RbGd2Se6 in Immm by DFT (r2SCAN) => incompressibility 30 GPa
Ge3TeSe2(111) surface in Cm by r2SCAN+D4 => specific surface energy 0.4 J m⁻²
Al4GeS4 in F-43m by DFT (r2SCAN) => shear modulus of elasticity 17 GPa, tensile modulus 43 GPa
Pt3Rh2Se10 in P-3m1 by r2SCAN+rVV10 => formation energy -0.4 eV per atom
LiCuGa2Se4 in I-4, (100) surface by DFT (r2SCAN) => specific surface energy 0.6 J m⁻²
Ta2Ni7 in C2/m, (011) surface, no spin by DFT (r2SCAN) => specific surface energy 2.8 J m⁻²
Cu2InAlSeS3 in P1 by an optimally tuned hybrid (PBE-based) => short-range HFX fraction α_SR (tuned) 26.1 %, mean-square spread of the Wannier orbital chosen for optimal tuning 4.16 Å²
orthorhombic lanthanum gallium oxide by hybrid DFT (HSE06) => calculated minimum direct band gap 5.56 eV, mass per unit volume 7.23 g cm⁻³, energy above the lowest-energy combination of other phases 14 meV/atom; vs measured: band gap 4.4 eV, density 7.208 g/cm³ (perovskite, from unit-cell volume)